Simulation summary

* Ca6MgTl in R-3m: rev-vdW-DF2 density of states within about 0.2 eV of the Fermi level 0.793 states/eV per atom
* Sr2CdOsO6 in #225: MACE-MPA-0 (machine-learned potential) shear modulus (Hill average) 29.76 GPa, Young's modulus (Hill average) 82.39 GPa, elastic constant C11 202.1 GPa, elastic constant C12 76.99 GPa, elastic constant C44 17.18 GPa
* MgTiO3 in #12, (001) biaxial strain, ε = +2%: r2SCAN meta-GGA electron effective mass 4.84 electron masses
* GaInN2 in P3m1: PET-OMAD-S (machine-learned potential) volume 13 Å³ per atom
* SiSe2 in #14: PBE+D3(BJ) volume 26 Å³ per atom; vs measured: SiSe2 (Ibam): volume = 28.25 Å³/atom (diffraction)
* ordered Si0.5Ge0.5 in #156: DFT-LDA volume 21 Å³ per atom
* Ba2ZrSnO6 in #225: HSE06 hybrid DFT calculated smallest direct gap 5.931 eV; vs measured: BaZr0.5Sn0.5O3 (alloy, Pm-3m): band gap = 4.2 eV (UV-vis diffuse reflectance at room temperature)
* CsCl-type RuSi in Pm-3m: DFT (PBEsol) density 8.660 g/cm³, mean distance to the nearest neighbour 2.524 Å, lattice constant a 2.915 Å, shortest distance from Ru to another atom 2.524 Å; vs measured: density = 8.5 g/cm³ (β, B2), a = 2.913 Å (powder)
* stannite Cu2HgSnSe4 in I-42m: vdW-DF-C09 calculated band gap 0.0 eV; vs measured: band gap = 0.17 eV (tetragonal)
* Y2TaNbO8 in C222, +2.4% uniaxial strain along [001]: PET-MAD-S 1.6+D3(BJ) (machine-learned potential) energy relative to the unstrained cell 2.492 meV/atom, uniaxial stress, positive in tension 2.376 GPa
* Zn3As2 in #224: DFT (PBEsol) volume 20 Å³ per atom; vs measured: volume = 19.61 Å³/atom (diffraction)
* alpha-Bi: DFT-LDA (remark: doubtful) density of states within about 0.4 eV of the Fermi level 0.185 states/eV per atom, Drude plasma energy (along c) 1.698 eV, resistivity times mean free path, ρλ (mean over directions) 82.43 10⁻¹⁶ Ω m², resistivity times mean free path, ρλ (in the basal plane) 70.62 10⁻¹⁶ Ω m², resistivity times mean free path, ρλ (along c) 123.8 10⁻¹⁶ Ω m²